compound & symmetry & system & measured & method & result \\
\hline
perovskite F3KZn & Pm-3m & - & a = 4.056 Å (cubic perovskite), density = 4.024 g/cm³ (cubic perovskite, 295 K, X-ray density) & DFT (PBEsol) & unit-cell edge length a 4.047 Å; crystal density 4.045 g/cm^3; avg. NN distance rNN 2.191 Å \\
Al2InN3 & P3m1 & - & - & DFT (PBEsol) & unit-cell edge length a 3.227 Å; cell length c 8.011 Å; crystal density 4.844 g/cm^3; avg. NN distance rNN 1.922 Å; shortest bond length from N to its first coordination sphere 1.861 Å; longest N bond length in the first coordination shell 2.167 Å \\
CaCuO2 & P4/mmm & - & a = 3.853, c = 3.177 Å (powder) & DFT (PBEsol) & unit-cell edge length a 3.817 Å; cell length c 3.150 Å; crystal density 4.908 g/cm^3; avg. NN distance rNN 2.050 Å; shortest bond length from Ca to its first coordination sphere 2.474 Å; longest Ca bond length in the first coordination shell 2.474 Å \\
Al2K2O7Sb2 & P-3m1 & - & a = 5.633, c = 8.045 Å (293 K, diffraction) & DFT (PBEsol) & unit-cell edge length a 5.656 Å; cell length c 8.070 Å; crystal density 3.622 g/cm^3; avg. NN distance rNN 1.962 Å \\
fluorite-type F2Sr & - & - & a = 5.8 Å, density = 4.24 g/cm³ (theoretical full density) & DFT (PBEsol) & unit-cell edge length a 5.768 Å; crystal density 4.349 g/cm^3; avg. NN distance rNN 2.497 Å; shortest bond length from Sr to its first coordination sphere 2.497 Å; longest Sr bond length in the first coordination shell 2.497 Å \\
KLiTe & P4/nmm & 2 GPa & KLiTe (P4/nmm) at ambient pressure: a = 4.839 Å (Guinier X-ray powder diffraction) & DFT (PBEsol) & unit-cell edge length a 4.653 Å; cell length c 7.408 Å; crystal density 3.595 g/cm^3; avg. NN distance rNN 2.980 Å; shortest bond length from K to its first coordination sphere 3.408 Å; longest K bond length in the first coordination shell 3.437 Å \\
α-Bi & - & 2 GPa & Bi (A7, R-3m) at ambient pressure: density = 9.8 g/cm³ (293 K); Bi (rhombohedral, R-3m) at ambient pressure: a = 4.546, c = 11.862 Å (298 K) & DFT (PBEsol) & unit-cell edge length a 4.484 Å; cell length c 11.34 Å; crystal density 10.55 g/cm^3; avg. NN distance rNN 3.063 Å; shortest bond length from Bi to its first coordination sphere 3.063 Å; longest Bi bond length in the first coordination shell 3.360 Å \\
CdTe & Cmc2_1 & - & CdTe (F-43m): density = 5.85 g/cm³ (polycrystal, hot-pressed) & DFT (PBEsol) & unit-cell edge length a 4.588 Å; b 7.937 Å; cell length c 7.520 Å; crystal density 5.821 g/cm^3; avg. NN distance rNN 2.811 Å; mean bond length at the Cd site for 4-fold coordination 2.812 Å \\
B19 MoIr & Pmma & - & a = 4.429, b = 2.752, c = 4.804 Å (diffraction, on the paper's own axes) & DFT (PBEsol) & unit-cell edge length a 4.414 Å; b 2.747 Å; cell length c 4.798 Å; crystal density 16.45 g/cm^3; avg. NN distance rNN 2.703 Å \\
rhombohedral N3Na & - & 5 GPa & N3Na (hexagonal, R-3m) at ambient pressure: density = 1.846 g/cm³ (293 K); N3Na (β, R-3m) at ambient pressure: a = 3.646, c = 15.223 Å (single crystal, X-ray diffraction) & r2SCAN meta-GGA & unit-cell edge length a 3.361 Å; cell length c 15.21 Å; crystal density 2.176 g/cm^3; avg. NN distance rNN 1.474 Å; shortest bond length from N to its first coordination sphere 1.175 Å; longest N bond length in the first coordination shell 1.175 Å \\
B2PSb & P-4m2 & 4 GPa & - & DFT (PBEsol) & unit-cell edge length a 3.399 Å; cell length c 4.874 Å; crystal density 5.141 g/cm^3; avg. NN distance rNN 2.045 Å; shortest bond length from Sb to its first coordination sphere 2.199 Å; longest Sb bond length in the first coordination shell 2.199 Å \\
AlB2 & P6/mmm & - & a = 3.005, c = 3.253 Å, density = 3.17 g/cm³ (theoretical density) & DFT (PBEsol) & unit-cell edge length a 3.001 Å; cell length c 3.263 Å; crystal density 3.172 g/cm^3; avg. NN distance rNN 1.948 Å; mean bond length at the Al site for 12-fold coordination 2.380 Å \\
B20 AlPt & - & 3 GPa & AlPt (cubic, P213) at ambient pressure: a = 4.85 Å; AlPt (P213) at ambient pressure: density = 12.8 g/cm³ (X-ray) & DFT (PBEsol) & unit-cell edge length a 4.845 Å; crystal density 12.97 g/cm^3; avg. NN distance rNN 2.585 Å; shortest bond length from Al to its first coordination sphere 2.585 Å; longest Al bond length in the first coordination shell 2.599 Å; dilatation ΔV/V -1.425 % \\
rock-salt CaS & Fm-3m & +1.6% biaxial strain in the (111) plane & unstrained CaS (NaCl type, Fm-3m): a = 5.68 Å (298 K); unstrained CaS (cubic, Fm-3m): density = 2.59 g/cm³ (298 K) & DFT (PBEsol) & unit-cell edge length a 5.670 Å; crystal density 2.630 g/cm^3; avg. NN distance rNN 2.835 Å; shortest bond length from S to its first coordination sphere 2.835 Å; longest S bond length in the first coordination shell 2.835 Å; lattice strain perpendicular to the (111) planes -1.177 % \\
stishovite (O2Si) & - & -1% [110] uniaxial strain & unstrained O2Si (P42/mnm): a = 4.179, c = 2.665 Å (powder); unstrained O2Si (stishovite, P42/mnm): density = 4.3 g/cm³ & DFT (PBEsol) & unit-cell edge length a 4.174 Å; cell length c 2.687 Å; crystal density 4.262 g/cm^3; avg. NN distance rNN 1.767 Å; shortest bond length from Si to its first coordination sphere 1.764 Å; longest Si bond length in the first coordination shell 1.812 Å \\
TaNbN2 & P-6m2 & - & - & DFT (PBEsol) & unit-cell edge length a 2.929 Å; cell length c 5.730 Å; crystal density 11.77 g/cm^3; avg. NN distance rNN 2.213 Å \\
Mo3Al & Immm & - & Mo3Al (Pm-3n): density = 8.2 g/cm³ & r2SCAN meta-GGA & unit-cell edge length a 3.169 Å; b 4.412 Å; cell length c 8.790 Å; crystal density 8.508 g/cm^3; avg. NN distance rNN 2.653 Å \\
K2Te & Fm-3m & - & a = 8.15 Å (fluorite, X-ray diffraction), density = 2.51 g/cm³ (fluorite, X-ray) & DFT (PBEsol) & unit-cell edge length a 8.079 Å; crystal density 2.592 g/cm^3; avg. NN distance rNN 3.498 Å; shortest bond length from Te to its first coordination sphere 3.498 Å; longest Te bond length in the first coordination shell 3.498 Å \\
TiSb2 & I4/mcm & - & a = 6.666, c = 5.817 Å (CuAl2 type) & DFT (PBEsol) & unit-cell edge length a 6.635 Å; cell length c 5.714 Å; crystal density 7.694 g/cm^3; avg. NN distance rNN 2.866 Å; shortest bond length from Sb to its first coordination sphere 2.871 Å; longest Sb bond length in the first coordination shell 2.893 Å \\
theta-NTa & P-6m2 & +1.5% [0001] uniaxial strain & unstrained NTa (phase not stated): density = 13800 kg/m³; unstrained NTa (δ, WC type, P-6m2): a = 2.925, c = 2.876 Å (N-deficient, TaN0.80-TaN0.90) & r2SCAN meta-GGA & unit-cell edge length a 2.929 Å; cell length c 2.928 Å; crystal density 14.88 g/cm^3; avg. NN distance rNN 2.237 Å; shortest bond length from Ta to its first coordination sphere 2.237 Å; longest Ta bond length in the first coordination shell 2.237 Å \\
antiperovskite InLa3N & - & - & a = 5.129 Å (powder X-ray diffraction), density = 6.821 g/cm³ (cubic, calculated from X-ray lattice parameter) & r2SCAN meta-GGA & unit-cell edge length a 5.136 Å; crystal density 6.687 g/cm^3; avg. NN distance rNN 2.781 Å \\
GeSiSn2 & P-4m2 & +1% [001] uniaxial strain & - & r2SCAN meta-GGA & unit-cell edge length a 4.281 Å; cell length c 6.121 Å; crystal density 5.005 g/cm^3; avg. NN distance rNN 2.624 Å; shortest bond length from Ge to its first coordination sphere 2.647 Å; longest Ge bond length in the first coordination shell 2.647 Å \\
GaPt3 & I4/mcm & - & a = 5.492, c = 7.81 Å (γ1', SiU3 type) & r2SCAN meta-GGA & unit-cell edge length a 5.497 Å; cell length c 7.928 Å; crystal density 18.16 g/cm^3; avg. NN distance rNN 2.600 Å \\
φ-AgIn2 & - & - & a = 6.883, c = 5.615 Å (CuAl2 type) & DFT (PBEsol) & unit-cell edge length a 6.827 Å; cell length c 5.600 Å; crystal density 8.588 g/cm^3; avg. NN distance rNN 2.892 Å; shortest bond length from Ag to its first coordination sphere 2.800 Å; longest Ag bond length in the first coordination shell 2.937 Å \\
Au2S & Pn-3m & - & a = 5.02 Å (Cu2O type, metastable compound), density = 11 g/cm³ (cubic, 298 K) & r2SCAN meta-GGA & unit-cell edge length a 5.276 Å; crystal density 9.632 g/cm^3; avg. NN distance rNN 2.285 Å; shortest bond length from Au to its first coordination sphere 2.285 Å; longest Au bond length in the first coordination shell 2.285 Å \\
α-NiS & - & - & a = 9.616 Å (hexagonal), density = 5.5 g/cm³ (NiAs type) & DFT (PBEsol) & unit-cell edge length a 3.406 Å; cell length c 5.072 Å; crystal density 5.915 g/cm^3; avg. NN distance rNN 2.340 Å; shortest bond length from S to its first coordination sphere 2.340 Å; longest S bond length in the first coordination shell 2.340 Å \\
BeSeTeZn & P3m1 & (0001) biaxial strain, ε = +1.5% & - & DFT (PBEsol) & unit-cell edge length a 4.025 Å; cell length c 6.484 Å; crystal density 5.128 g/cm^3; avg. NN distance rNN 2.346 Å; shortest bond length from Be to its first coordination sphere 2.228 Å; longest Be bond length in the first coordination shell 2.461 Å \\
WC-type CMo & - & 10 GPa & CMo (WC type, P-6m2) at ambient pressure: density = 8.774 g/cm³ (298 K, theoretical, from lattice constants); CMo (γ, WC type, P-6m2) at ambient pressure: a = 2.9, c = 2.82 Å (phase in sintered diamond-Mo composite, X-ray diffraction) & DFT (PBEsol) & unit-cell edge length a 2.866 Å; cell length c 2.788 Å; crystal density 9.037 g/cm^3; avg. NN distance rNN 2.164 Å; shortest bond length from Mo to its first coordination sphere 2.164 Å; longest Mo bond length in the first coordination shell 2.164 Å \\
B3 OZn & - & -1.5% [111] uniaxial strain & unstrained OZn (zinc blende, F-43m): a = 4.463 Å; unstrained OZn (zincite, P63mc): density = 5.606 g/cm³ & DFT (PBEsol) & unit-cell edge length a 4.542 Å; crystal density 5.769 g/cm^3; avg. NN distance rNN 1.966 Å; shortest bond length from O to its first coordination sphere 1.966 Å; longest O bond length in the first coordination shell 1.967 Å; average transverse strain 0.468 % \\
hcp Zr & - & - & a = 3.23 Å (hexagonal), density = 6.51 g/cm³ (hcp, 293 K) & DFT (PBEsol) & unit-cell edge length a 3.182 Å; cell length c 5.125 Å; crystal density 6.744 g/cm^3; avg. NN distance rNN 3.153 Å; closest interatomic contact involving zirconium 3.153 Å \\
layered perovskite O4Sr2Ti & - & (001) biaxial strain, ε = -3% & unstrained O4Sr2Ti (I4/mmm): density = 4.7 g/cm³; unstrained O4Sr2Ti (K2MgF4 type, I4/mmm): a = 3.884, c = 12.6 Å & DFT (PBEsol) & unit-cell edge length a 3.760 Å; cell length c 12.78 Å; crystal density 5.278 g/cm^3; avg. NN distance rNN 2.094 Å; shortest bond length from Ti to its first coordination sphere 1.880 Å; longest Ti bond length in the first coordination shell 2.023 Å \\
BrIn & Cmcm & - & a = 4.46, b = 12.39, c = 4.73 Å (diffraction, on the paper's own axes), density = 4.96 g/cm³ (orthorhombic) & DFT (PBEsol) & unit-cell edge length a 4.468 Å; b 12.02 Å; cell length c 4.493 Å; crystal density 5.359 g/cm^3; avg. NN distance rNN 2.983 Å \\